With r²SCAN+D4, we obtain for Sc₂AlTe₂Br₅ (space group #12) an average volume per atom of 32 Å³/atom. Calculations on BaMgPb (space group #129) with DFT (PBE) yield an average volume per atom of 35 Å³/atom. Calculations on Zr2Bi (space group I4/mmm) with DFT (r2SCAN) yield an average volume per atom of 24 Å³/atom. With DFT (r2SCAN), we obtain for Sr2IrSi5 (space group Amm2) an average volume per atom of 20 Å³/atom. Calculations on GdNbO4 (space group C2/c) with r²SCAN+rVV10 yield an average volume per atom of 13 Å³/atom. With r²SCAN+U, we obtain for NaMnO₂ (space group #14) an average volume per atom of 11 Å³/atom. Measurements on NaMnO2 (C2/m) find a volume of 10.70 Å³/atom (diffraction). Calculations on U₂V (space group #191) with DFT (PBE) yield an average volume per atom of 17 Å³/atom. Calculations on Mg₃In₂O₆ (space group #12) with DFT (r2SCAN) yield an average volume per atom of 11 Å³/atom. Calculations on Hf9Pd10 (space group P4/mmm) with DFT (r2SCAN) yield an average volume per atom of 19 Å³/atom. With DFT (r2SCAN), we obtain for Cs₂MgSnO₄ (space group #82) an average volume per atom of 20 Å³/atom. With DFT (PBE), we obtain for KBF₄ (space group #216) an average volume per atom of 32 Å³/atom. Experiment gives KBF4 (Pnma) a volume of 13.97 Å³/atom (diffraction). With r²SCAN+rVV10, we obtain for CsAc₂CuSe₆ (space group #12) an average volume per atom of 31 Å³/atom. Calculations on Mg₄Fe₃O₈ (space group #71) with r²SCAN+U yield an average volume per atom of 10 Å³/atom. Calculations on NaY(CO₃)₂ (space group #111) with DFT (r2SCAN) yield an average volume per atom of 16 Å³/atom. With DFT (r2SCAN), we obtain for ScMn₆GaSn₅ (space group #183) an average volume per atom of 19 Å³/atom. With DFT (PBE), we obtain for MgAu₂Zn (space group #225) an average volume per atom of 17 Å³/atom. Calculations on MnSbOF₅ (space group #1) with r²SCAN+U yield an average volume per atom of 14 Å³/atom. With DFT (PBE), we obtain for TbAsS (space group Pnma) an average volume per atom of 21 Å³/atom. With r²SCAN+U, we obtain for K₆Ni₅Mn₆O₂₃ (space group #2) an average volume per atom of 13 Å³/atom. With r²SCAN+rVV10, we obtain for CsAu3S2 (space group P-3m1) an average volume per atom of 28 Å³/atom. In experiments on CsAu3S2 (P-3m1), the volume is 28.11 Å³/atom (diffraction). With r²SCAN+rVV10, we obtain for NaCuS (space group #63) an average volume per atom of 19 Å³/atom. Calculations on titanite-type CaAlSiO₄F with DFT (r2SCAN) yield an average volume per atom of 11 Å³/atom. In the lab, CaAlSiO4F (C2/c) shows a volume of 10.76 Å³/atom (diffraction). Calculations on TiSn₂O₆ (space group #136) with DFT (PBE) yield an average volume per atom of 12 Å³/atom. With r²SCAN+rVV10, we obtain for Cm₃O₃(BO₃) (space group #12) an average volume per atom of 14 Å³/atom.